Calculated properties

orthorhombic Fe2W3O12 by r²SCAN+U -> max. atomic moment 4.05 μB, net magnetization 0.00 T, E(lowest non-FM order) − E(FM) -5 meV per magnetic atom
CoTi3O7 (P-1) by r²SCAN -> max. atomic moment 2.46 μB, E(lowest non-FM order) − E(FM) -10 meV per magnetic atom
KW3Si6 (#12) by r²SCAN+rVV10 (remark: the magnetic order is undecided) -> max. atomic moment 0.24 μB, magnitude of the spin polarisation of the Fermi-level density of states 0.00 %, E(lowest non-FM order) − E(FM) -2 meV per magnetic atom
K3NiS2 (R-3c) by r²SCANh (remark: the magnetic order is undecided) -> max. atomic moment 0.90 μB, net magnetization 0.06 T, E(lowest non-FM order) − E(FM) 0.0 meV per magnetic atom
CaIrO3 (#14) by r²SCAN -> max. atomic moment 0.27 μB, net magnetization 0.00 T, magnitude of the spin polarisation of the Fermi-level density of states 0.00 %, E(lowest non-FM order) − E(FM) -6 meV per magnetic atom; vs lab value: CaIrO3 (Cmcm): saturation moment per atom = 0.008 μB (polycrystal, 5 K, SQUID magnetometry)
GdSn2TaV8O28 (#7) by r²SCAN (remark: the magnetic order is undecided) -> max. atomic moment 6.84 μB, net magnetization 0.12 T, E(lowest non-FM order) − E(FM) 0.0 meV per magnetic atom
TaNi2Se3 (#11) by r²SCAN+rVV10 (remark: the magnetic order is undecided) -> max. atomic moment 0.23 μB, net magnetization 0.00 T, magnitude of the spin polarisation of the Fermi-level density of states 0.00 %, E(lowest non-FM order) − E(FM) -2 meV per magnetic atom
Ba3(O2)4 (#47) by r²SCAN -> max. atomic moment 0.54 μB, net magnetization 0.00 T, E(lowest non-FM order) − E(FM) -8 meV per magnetic atom
La4CrHfRu2O12 (#14) by r²SCAN (remark: the magnetic order is undecided) -> max. atomic moment 2.32 μB, net magnetization 0.00 T
PbCoMnF6 (#146) by HSE -> max. atomic moment 4.23 μB, net magnetization 0.17 T, E(lowest non-FM order) − E(FM) -33 meV per magnetic atom
Cr4AlB5 (#63) by r²SCAN -> max. atomic moment 1.66 μB, E(lowest non-FM order) − E(FM) -22 meV per magnetic atom
AgCr2As2S4 (#166) by r²SCAN (remark: the magnetic order is undecided) -> max. atomic moment 2.71 μB, net magnetization 0.36 T, magnitude of the spin polarisation of the Fermi-level density of states 74 %, E(lowest non-FM order) − E(FM) 0.0 meV per magnetic atom
YReCoSi2 (P4/nmm) by r²SCAN -> max. atomic moment 0.64 μB, net magnetization 0.00 T, magnitude of the spin polarisation of the Fermi-level density of states 0.00 %, E(lowest non-FM order) − E(FM) -12 meV per magnetic atom
Ba8Y4Cu12O25 (#47) by r²SCAN -> max. atomic moment 0.49 μB, E(lowest non-FM order) − E(FM) -50 meV per magnetic atom; vs lab value: YBa2Cu3O6.25 (alloy, P4/mmm): ordered moment = 0.45 μB (single crystal, for Cu, in the basal plane, plane Cu2 site, saturation value, neutron diffraction)
CuGeSiO5 (#14) by r²SCAN+U+rVV10 -> max. atomic moment 0.74 μB, net magnetization 0.00 T, E(lowest non-FM order) − E(FM) -12 meV per magnetic atom
Ce3Si6N11 (#100) by r²SCAN -> max. atomic moment 0.95 μB, net magnetization 0.14 T, E(lowest non-FM order) − E(FM) 1 meV per magnetic atom
Zr6Au3C4 (#194) by r²SCAN (remark: the magnetic order is undecided) -> max. atomic moment 0.06 μB, net magnetization 0.04 T, magnitude of the spin polarisation of the Fermi-level density of states 7 %
MgTiV4O9 (#147) by HSE (remark: the magnetic order is undecided) -> max. atomic moment 1.51 μB, net magnetization 0.00 T, E(lowest non-FM order) − E(FM) -12 meV per magnetic atom
NbCuAu7In (Cm) by HSE (remark: the magnetic order is undecided) -> max. atomic moment 0.66 μB, net magnetization 0.00 T, E(lowest non-FM order) − E(FM) -11 meV per magnetic atom
LuScC (#160) by r²SCAN+D4 (remark: the magnetic order is undecided) -> max. atomic moment 0.03 μB, net magnetization 0.04 T, magnitude of the spin polarisation of the Fermi-level density of states 29 %
Gd2Zr2O7 (Amm2) by r²SCAN -> max. atomic moment 6.86 μB, net magnetization 0.00 T, E(lowest non-FM order) − E(FM) -2 meV per magnetic atom
AlCrO3 (R-3) by HSE -> max. atomic moment 2.43 μB, net magnetization 0.00 T, E(lowest non-FM order) − E(FM) -78 meV per magnetic atom
L12 FePd3 by r²SCAN -> max. atomic moment 3.57 μB, net magnetization 0.89 T, magnitude of the spin polarisation of the Fermi-level density of states 48 %, E(lowest non-FM order) − E(FM) 86 meV per magnetic atom; vs lab value: ordered moment = 2.73 μB (Cu3Au type, for Fe, 300 K, neutron diffraction and magnetization), saturation moment per atom = 1 μB (Cu3Au type, approximate value)
TiFeSb (#186) by r²SCAN -> max. atomic moment 2.14 μB, net magnetization 0.00 T, magnitude of the spin polarisation of the Fermi-level density of states 0.00 %, E(lowest non-FM order) − E(FM) -16 meV per magnetic atom
Nb2Co12P7 (#174) by r²SCAN -> max. atomic moment 1.26 μB, net magnetization 0.49 T, magnitude of the spin polarisation of the Fermi-level density of states 3 %, E(lowest non-FM order) − E(FM) 26 meV per magnetic atom
defect pyrochlore Pb4Ru4O13 by r²SCAN+rVV10 -> max. atomic moment 1.04 μB, net magnetization 0.00 T, magnitude of the spin polarisation of the Fermi-level density of states 0.00 %, E(lowest non-FM order) − E(FM) -121 meV per magnetic atom
Fe11Si5 (#221) by r²SCAN (remark: the magnetic order is undecided) -> max. atomic moment 2.81 μB, net magnetization 1.09 T, magnitude of the spin polarisation of the Fermi-level density of states 39 %, E(lowest non-FM order) − E(FM) 14 meV per magnetic atom
MgCoCrO4 (P4122) by r²SCAN -> max. atomic moment 2.39 μB, net magnetization 0.00 T, E(lowest non-FM order) − E(FM) -22 meV per magnetic atom
Ag16FeAl7B8O32 (#82) by r²SCAN (remark: the magnetic order is undecided) -> max. atomic moment 3.64 μB, net magnetization 0.08 T, E(lowest non-FM order) − E(FM) 0.0 meV per magnetic atom
Th8C4O (#156) by r²SCAN -> max. atomic moment 0.11 μB, net magnetization 0.00 T, magnitude of the spin polarisation of the Fermi-level density of states 0.00 %
Nb3Fe3Si2 (#166) by r²SCAN -> max. atomic moment 2.27 μB, net magnetization 0.00 T, magnitude of the spin polarisation of the Fermi-level density of states 0.00 %, E(lowest non-FM order) − E(FM) -43 meV per magnetic atom
Ni3In (#194) by r²SCAN -> max. atomic moment 0.43 μB, net magnetization 0.00 T, magnitude of the spin polarisation of the Fermi-level density of states 0.00 %, E(lowest non-FM order) − E(FM) -5 meV per magnetic atom